First-principles data

* tetragonal Cd₂HgSSe₂ (space group I4̄m2): Stillinger-Weber (force field) volume per atom 26.9 Å3/atom
* 2H-SiC (space group P63mc): PBE calculated band gap Eg 2.34 eV [experimental value: band gap 3.3 eV (2H, 298 K, indirect, approximate)]
* ZnTe (zinc telluride), -1.5% biaxial strain in the (110) plane, other dimensions held: PBEsol+D3(BJ) average electron effective mass 0.10 m₀ [experimental value: unstrained ZnTe (F-43m): electron mass 0.13 m_e]
* α-Ta2C (space group P-3m1), at 6 GPa: LDA (remark: doubtful) mean Fermi velocity ⟨vF⟩ 4.017 10⁵ m/s
* trigonal AlBPSb (space group P3m1): PBEsol (remark: without LO-TO splitting) highest phonon wavenumber at q = 0 (without LO–TO splitting) 660 cm^-1
* tetragonal Al₄CuTi (space group I4/mmm): PET-OMAD-S (machine-learned potential) lowest zone-centre optic mode frequency (negative when imaginary) 55.08 cm^-1
* trigonal PbNb₂O₆ (lead metaniobate) (space group P3̄1m): PET-OMAD-S (machine-learned potential) volume per atom 14.3 Å3/atom [experimental value: PbNb2O6 (R3m): volume 13.62 Å³/atom (diffraction)]
* orthorhombic CdCl₂ (cadmium(II) chloride) (space group Pnnm), on the lattice of CaCl2: PBEsol (remark: doubtful: a control may not isolate what it is meant to, or may not be quite as described) average of the 6 shortest interatomic distances from the Cd site 2.709 Å
* orthorhombic AlN₃Sc₂ (space group Immm): PBE calculated band gap Eg 0.49 eV
* Janus SSeSn, +1% biaxial strain in the (0001) plane: PBE+D3(BJ) lattice constant a 3.791 Å, unit-cell parameter c 5.828 Å, calculated density 5.260 g/cm^3, mean NN distance 2.654 Å, shortest S–neighbor distance in the first coordination shell 2.626 Å, longest S–X distance (X = first-shell neighbor) 2.626 Å
* orthorhombic CSiW₂ (space group Pmm2): LDA density of states within about 0.2 eV of the Fermi energy 0.493 states/eV per atom, mean Fermi velocity ⟨vF⟩ 3.410 10⁵ m/s
* NaNbS2 (space group P63/mmc), -0.5% uniaxial strain along [0001]: PBEsol lattice constant a 3.378 Å, unit-cell parameter c 14.11 Å, calculated density 4.288 g/cm^3, mean NN distance 2.560 Å, shortest S–neighbor distance in the first coordination shell 2.485 Å, longest S–X distance (X = first-shell neighbor) 2.485 Å [experimental value: unstrained NaNbS2 (P63/mmc): a = 3.366, c = 14.52 Å (diffraction)]